* PtRuCu2Al6 [P3m1]: DFT (PBEsol) cell volume per atom 15.3 Å³ per atom
* Ga2SiSe [I-42d]: HLE16 extinction coefficient k at 193 nm 2.481, orientationally averaged refractive index in the long-wavelength limit 3.111
* CaFe7O12 [Im-3], on the lattice of CaZn7O12: r2SCAN meta-GGA D(E) averaged from about 0.4 eV below to about 0.4 eV above EF 0.343 states/eV per atom, spin polarization P close to the Fermi level -28.28 %, maximum site-projected spin moment 3.963 Bohr magnetons
* C6H10Br2N2Pt [P2_1/c]: optB88-vdW cell volume per atom 11.8 Å³ per atom; vs experiment: volume = 12.18 Å³/atom (190 K, diffraction)
* PdSi2 [I4/mmm]: DFT-LDA D(E) averaged from about 0.2 eV below to about 0.2 eV above EF 0.445 states/eV per atom, ⟨vF⟩ 7.102 10⁵ m/s
* CuHgTlTe3 [Cm]: MACE-MPA-0 (machine-learned potential) Hill-averaged shear modulus GH 12.29 GPa, Young's modulus (Voigt–Reuss–Hill average) 33.19 GPa, Poisson's ratio (Hill) 0.351, polycrystalline longitudinal sound velocity 2.769 km s⁻¹, polycrystalline shear wave velocity 1.327 km s⁻¹, elastic-constant Debye temperature TD 137.4 K
* Li2PdBr6 [R-3]: BEEF-vdW C33 16.52 GPa, C44 2.45 GPa, Poisson's ratio (Hill) 0.292
* Ag7Ge [Fm-3m], +1% biaxial strain in the (001) plane: GFN1-xTB (tight binding) cell volume per atom 18.7 Å³ per atom